With DFT-HSE06, we obtain for a film, in (110) orientation, of BiPdGd (around 12 angstroms thick, outermost gadolinium swapped out for yttrium) a magnetic moment of 1.40 Bohr magnetons per atom.

Calculations on InRh3Mg2(110) (space group P4/mmm) (6.6 Å slab) with DFT-r2SCAN yield a mean nearest-neighbor separation of 2.662 Å, a geometric slab thickness excluding atomic radii of 4.811 Å and a minimum distance between any two atoms of 2.589 Å.

Calculations on Ag substituting for Rh in FeRh2In (space group Fm-3m) (1 in 16) with DFT-r2SCAN yield a substitution energy E_sub of 1.41 eV.

With DFT-HSE06, we obtain for BiInRh(110) (space group F-43m) (11.4 Å slab) an E_vac − EF of 4.33 eV.

With SOGGA, we obtain for Pt5PdW2 (space group C222) a density of states within about 0.4 eV of the Fermi energy of 0.642 states/eV per atom and a mixing energy relative to WPd3 and WPt3 in the I4/mmm structure of -10.66 meV per atom.

With PBEsol+DMFT, we obtain for Mg2VO4 (space group Fd-3m) a largest lasting magnetic moment of any d shell in the paramagnetic regime of 0.970 μB and a maximum short-time (τ = 0) d-shell moment of 1.523 μB.

With r2SCAN+rVV10, we obtain for lutetium(III) phosphate (LuPO4) (space group P4/nbm) an atomic volume of 10.3 A^3/atom. In experiments on LuPO4 (I41/amd), the volume is 11.44 Å³/atom (298 K, diffraction).

Calculations on CuCo2Ti3 (space group P4/mmm) with EAM (force field) yield an elastic tensor component C44 of 87.84 GPa and a polycrystalline Poisson's ratio ν (Hill average) of 0.383.

Calculations on Na at the Sr position (3-fold site) in Sr7H12Cl2 (space group P-6) (1-in-14 replacement) with DFT-HSE06 (remark: doubtful: it includes the strain energy of another functional's geometry) yield a substitution energy E_sub of 4.18 eV.

Calculations on a sheet of Bi5SbS4Te5 (space group Cm) (1 layer) with HSE06+D3(BJ) (remark: doubtful: it includes the strain energy of another functional's geometry) yield an E_form of -0.18 eV/atom.

With DFT-HSE06, we obtain for a neutral Bi-site vacancy in K4Ag2SbBi (space group Amm2) (periodic cell with 32 atoms) (remark: doubtful: the moment doesn't fit the electron count, so bands are partly filled on this k-mesh) a computed width of the largest electronic gap close to EF of 0.878 eV, a computed highest occupied to lowest unoccupied eigenvalue gap of 0.000 eV, a total magnetization of the cell of 0.750 μB and a highest spin magnetic moment among all atomic sites of 0.024 μB.

With WC, we obtain for IrCr(101) (space group P4/mmm) (6.4 Å slab) (remark: doubtful) a density of states within about 0.2 eV of the Fermi energy of 1.191 states/eV per atom, a spin polarisation near the Fermi level of -2.25 % and a highest spin magnetic moment among all atomic sites of 1.439 μB.

Calculations on CoW2Mo3Ta6 (space group Immm) with optB88-vdW yield a density of states within about 0.4 eV of the Fermi energy of 0.666 states/eV per atom.

Calculations on In4Rh3(0001) (space group R-3m) (7.2 Å slab) with DFT-PBEsol yield a surface formation energy of 1.13 J m-2.

Calculations on a sheet of Sn2S3Se (space group P-1) (2 layers) with HSE06+D3 yield a mean nearest-neighbor separation of 2.581 Å, a vertical distance between the top and bottom atoms of 9.515 Å and an average spacing between adjacent layers of 6.302 Å.

Calculations on Sn3GeS4Se2Te2 (space group Cm) with DFT (LDA) yield a computed band gap Eg of 0.00 eV.